Simulation summary

Compound  Symmetry  Case  Theory  Remark  Result  experiment
tetragonal Mn-Rh-Au compound MnRhAu  P4/nmm  -  MACE-MPA-0 (machine-learned potential)  -  C44 64.09 GPa; VRH Poisson's ratio 0.353; longitudinal sound velocity v_l (polycrystalline) 3.969 km s⁻¹; v_t (polycrystal) 1.890 km s⁻¹; Debye temperature derived from elastic moduli 252.1 K  -
orthorhombic V-In compound V5In  Cmmm  -  PET-MAD-S 1.6 (machine-learned potential)  -  bulk modulus B 156 GPa  -
TaAgCu  P4/nmm  -1.5% uniaxial strain along [100]  GGA-PBEsol  -  volume per atom 15.3 Å³ per atom  -
tetragonal MgHg4S4Te  I-4m2  -  TASK  doubtful  reciprocal of the direction-averaged inverse hole effective mass 0.193 m_0  -
Al6Se5S  P3m1  -  HSE06+D3  -  lattice parameter a 3.703 Å; c 24.97 Å; density ρ 3.297 g cm⁻³; ⟨d_NN⟩ 2.417 Å; smallest first-neighbour distance of selenium 2.431 Å; distance from selenium to the furthest atom in its first coordination sphere 2.431 Å  -
Ge2H6O2S  Cmcm  -2.25% uniaxial strain along [010]  r²SCAN+D3(BJ)  doubtful  reciprocal of the direction-averaged inverse hole effective mass 1.437 m_0  -
rhombohedral MgHg4Se2Te3  R3m  -  r²SCAN+D4  -  calculated band gap 0.00 eV  -
tetragonal Mn-Pt-Au compound MnPt9Au2  P4/mmm  (100)-plane biaxial strain: +0.75%  GGA-PBEsol  -  electronic density of states near the Fermi level (within about 0.4 eV) 0.986 states/eV per atom; degree of spin polarisation around E_F 7.99 %; highest spin moment of any atom 3.673 μ_B; strain energy per atom 1.161 meV/atom; mean biaxial stress (tension positive) 1.665 GPa  -
B2 ruthenium aluminide  -  (110)-plane biaxial strain: -0.8%  HSE  -  calculated band gap 0.00 eV  unstrained RuAl (Pm-3m): band gap = 0 eV (metallic, no gap)
triclinic Rh-Al-Ga compound Rh8Al5Ga3  P1  P1 atomic arrangement with 50% mixed pairs  r²SCAN  -  formation energy per atom -0.86 eV per atom  -
monoclinic TiSnPt2S8 (titanium tin platinum sulfide)  C2/m  -  GFN1-xTB (tight binding)  doubtful  effective mass of electrons 0.92 m_0  -
hexagonal Mn-Ni compound MnNi5  P-62m  (0001)-plane biaxial strain: -0.75%  GGA-PBEsol  -  lattice parameter a 4.252 Å; c 4.043 Å; density ρ 9.142 g cm⁻³; ⟨d_NN⟩ 2.442 Å; smallest first-neighbour distance of nickel 2.429 Å; distance from nickel to the furthest atom in its first coordination sphere 2.506 Å  -
LiIn2BiSe2  I-4m2  -  LDA  -  volume per atom 28.6 Å³ per atom  -
fcc gold  -  +2.4% [110] uniaxial strain, lateral dimensions fixed  HSEsol  -  electronic density of states near the Fermi level (within about 0.2 eV) 0.235 states/eV per atom; Fermi velocity averaged over the Fermi surface 16.37 10⁵ m/s  -
trigonal Ga2SiGeO6  P31m  -  r²SCAN  -  effective mass of electrons 0.33 m_0  -
orthorhombic B6NP5  Pmm2  (001)-plane biaxial strain: +3%  WC  -  reciprocal of the direction-averaged inverse hole effective mass 0.313 m_0  -